When t-HfO2 is calculated with LDA, the cell volume per atom is 10.6 Å3/atom. In the lab, HfO2 (P21/c) shows a volume of 11.53 Å³/atom (diffraction).

When RuCoSn2 (P21, no. 4) ((010) biaxial strain, ε = -1%) is calculated with SevenNet-0 (machine-learned potential), the cell volume per atom is 16.8 Å3/atom.